Q: What does DFT (PBEsol) give for a neutral vacant Eu site (VEu) in Eu2PI in No. 166 (28-atom cell)?
A: The spin polarisation near the Fermi level is 99.41 %, the net spin moment of the cell is 89 μB and the largest spin moment on one atom is 6.745 μB.

Q: What does DFT-LDA give for CuInS2 in No. 33 (remark: doubtful: the gap is so narrow that the bands may be crossed or inverted)?
A: The calculated band gap is 0.1 eV.
In experiments on CuInS2 (I-42d), the band gap is 1.55 eV (bulk).

Task: estimate the vdW-DF-cx result for A15 Cr3Ge.
Answer: density of states within about 0.4 eV of the Fermi level 0.768 states/eV per atom

Task: estimate the v2-sregTM result for a (001)-oriented film of Mg2YNi (about 12 Å thick (on the ordered crystal's own axes), with In for the outermost Mg).
Answer: work function 4.0 eV

Q: What does DFT (r2SCAN) give for a neutral Pt antisite on the Cu site (PtCu) (site 2 of 3) in PtCu6 in No. 166 (28-atom cell, Cu-rich)?
A: The formation energy is 0.4 eV.

Task: estimate the r2SCAN+SOC result for substitutional N on the S site (NS) in a sheet of TaS2 (4.17% N).
Answer: density of states within about 0.4 eV of the Fermi level 0.302 states/eV per atom

Q: What does DFT (r2SCAN) give for a (100) slab of MgY2Ga2 in No. 127 (7.3 Å film)?
A: The work function is 3.2 eV.

Task: estimate the DFT (r2SCAN) result for a (110) slab of Y4ScSe4 in No. 87 (18.5 Å film).
Answer: work function 3.1 eV

Task: estimate the DFT-LDA result for the (100) surface of MoCr3Rh4 in I4/mmm (3.7 Å film) (remark: not the ground state; doubtful: the run may have ended in a false, metastable or unconverged electronic or spin state).
Answer: spin polarisation near the Fermi level 34.55 %

Q: What does DFT-LDA give for the (100) surface of SrMg4Ga2 in Cmmm (11.3 Å film)?
A: The density of states within about 0.2 eV of the Fermi level is 0.569 states/eV per atom.

Q: What does DFT (r2SCAN) give for NaCaVO4 in Cmcm?
A: The lattice constant a is 5.876 Å, the lattice constant b is 9.262 Å and the lattice constant c is 7.120 Å.
Experimentally, NaCaVO4 (Cmcm) has a = 5.86, b = 9.255, c = 7.124 Å (diffraction, on the paper's own axes).

Task: estimate the PET-MAD-S 1.6 (machine-learned potential) result for LuAu4 in No. 87.
Answer: volume 19 Å³/atom

Task: estimate the hybrid DFT (HSE06) result for substitutional Cs on the Rb site (CsRb) in perovskite RbUO3 (1 in 8).
Answer: calculated gap between filled and empty levels 3.400 eV, net spin moment of the cell 8 μB and largest spin moment on one atom 0.879 μB

Task: estimate the DFT (r2SCAN) result for a (110) slab of YbPb in No. 123 (5.0 Å film).
Answer: surface energy 0.6 J/m2

Task: estimate the hybrid DFT (HSE06) result for a (110) slab of BaLa8Ir4 in No. 12 (12.3 Å film).
Answer: density of states within about 0.2 eV of the Fermi level 0.622 states/eV per atom

Task: estimate the HSE06+BSE result for a (100) slab of PbO2 in No. 62 (4.1 Å film).
Answer: binding energy of the lowest direct exciton 0.887 eV